{"formula": "Ba2CuO2At", "sg": "Pmmn", "xc": "DFT-HSE06", "calculated band-gap energy [eV]": 3.4}
{"formula": "YNbN2Cl2", "sg": "I4mm", "xc": "r2SCAN+D4", "calculated band-gap energy [eV]": 1.1}
{"formula": "inverse perovskite LiSrH3", "sg": "Pm-3m", "xc": "DD-r2SCANH with spin-orbit coupling", "calculated band-gap energy [eV]": 3.7}
{"formula": "Na5(N3)Cl4", "sg": "C2/m", "xc": "DD-RSH-CAM", "calculated band-gap energy [eV]": 7.7}
{"formula": "CsSbF6", "sg": "R-3", "xc": "DFT-HSE06", "calculated band-gap energy [eV]": 7.8}
{"formula": "Ni21Sn2P6", "sg": "Fm-3m", "xc": "DFT-r2SCAN", "calculated band-gap energy [eV]": 0.0}
{"formula": "Cs3AlO3", "sg": "C2/m", "xc": "DFT-HSE06", "calculated band-gap energy [eV]": 4.2}
{"formula": "Ca2InN", "sg": "Cmcm", "xc": "DFT-HSE06", "calculated band-gap energy [eV]": 0.0, "experiment": "band gap = 0 eV (a metal, no gap)"}
{"formula": "zircon-type ScVO4", "sg": "I4_1/amd", "xc": "DFT-HSE06", "calculated band-gap energy [eV]": 4.2, "experiment": "optical gap = 3.49 eV (77 K, lowest band of the luminescence excitation spectrum)"}
{"formula": "BaP", "sg": "Fm-3m", "xc": "r2SCAN+rVV10", "calculated band-gap energy [eV]": 0.0}
{"formula": "K2CeO3", "sg": "C2/m", "xc": "DFT-HSE06", "calculated band-gap energy [eV]": 4.2}
{"formula": "ZnS3", "sg": "P-421m", "xc": "DD-RSH-CAM with spin-orbit coupling", "calculated band-gap energy [eV]": 3.7}
{"formula": "KErBr4", "sg": "P2/c", "xc": "DFT-HSE06", "remark": "4f levels left out", "calculated band-gap energy [eV]": 5.6}
{"formula": "Ca2Y3Pb3", "sg": "P6_3/mcm", "xc": "DFT-PBE", "calculated band-gap energy [eV]": 0.0}
{"formula": "K2ZnH4", "sg": "Fddd", "xc": "DFT-HSE06", "calculated band-gap energy [eV]": 4.7}
{"formula": "TiBH", "sg": "R-3m", "xc": "DFT-PBEsol", "calculated band-gap energy [eV]": 0.0}
{"formula": "Tm(SeO3)Cl", "sg": "Pnma", "xc": "DFT-HSE06", "remark": "4f levels left out", "calculated band-gap energy [eV]": 6.0}
{"formula": "Pb4ZnF10", "sg": "Fmm2", "xc": "DFT-r2SCAN", "calculated band-gap energy [eV]": 4.7}
{"formula": "ThNi2B2C", "sg": "I4/mmm", "xc": "DFT-r2SCAN", "calculated band-gap energy [eV]": 0.0, "experiment": "band gap = 0 eV (LuNi2B2C type, a metal, no gap)"}
{"formula": "CsScS2", "sg": "R-3m", "xc": "r2SCAN+rVV10", "calculated band-gap energy [eV]": 1.9}
{"formula": "half-Heusler LuNiSb", "sg": "F-43m", "xc": "DFT-HSE06", "calculated band-gap energy [eV]": 0.3}
{"formula": "CsMgCl3", "sg": "P6_3/mmc", "xc": "DD-RSH-CAM with spin-orbit coupling", "calculated band-gap energy [eV]": 8.9, "experiment": "band gap = 8.5 eV"}
{"formula": "BaNi2Ga3", "sg": "Cmcm", "xc": "DFT-r2SCAN", "calculated band-gap energy [eV]": 0.0}
{"formula": "YOBr", "sg": "R-3m", "xc": "DD-r2SCANH with spin-orbit coupling", "calculated band-gap energy [eV]": 5.9}
{"formula": "AcPd2B", "sg": "Cmcm", "xc": "DFT-r2SCAN", "calculated band-gap energy [eV]": 0.0}
{"formula": "Ba2SiSe4", "sg": "P2_1/m", "xc": "DFT-HSE06", "calculated band-gap energy [eV]": 3.3}
{"formula": "Ca4Bi2Se", "sg": "Pbam", "xc": "DFT-HSE06", "calculated band-gap energy [eV]": 1.0}
{"formula": "Ag3TaSe4", "sg": "P-43m", "xc": "DFT-HSE06", "calculated band-gap energy [eV]": 2.5}
{"formula": "GdIr5", "sg": "P6/mmm", "xc": "DFT-r2SCAN", "calculated band-gap energy [eV]": 0.0}
{"formula": "Sr2InN", "sg": "Pm", "xc": "DFT-HSE06", "calculated band-gap energy [eV]": 0.0}
{"formula": "CdThF6", "sg": "P-6m2", "xc": "DFT-r2SCAN", "calculated band-gap energy [eV]": 5.1}
{"formula": "MgPtF6", "sg": "R-3", "xc": "DFT-r2SCAN", "calculated band-gap energy [eV]": 3.0}